HSE run on GaInPd2 (No. 194) finished: calculated band gap = 0.00 eV
r²SCAN run on IrMgRbCl6 (No. 149), (11-20) face, 12.5 Å thick layer finished: calculated band gap = 1.29 eV
PBEsol+DMFT run on GaZnTiHf (No. 119) finished: calculated band gap = 0.00 eV
HSE run on Pb2SeTe (No. 129), (100) face, 8.9 Å thick layer finished: calculated band gap = 1.35 eV; vs experiment: bulk PbSe0.5Te0.5 (alloy, Fm-3m): band gap = 0.3 eV (300 K, optical gap)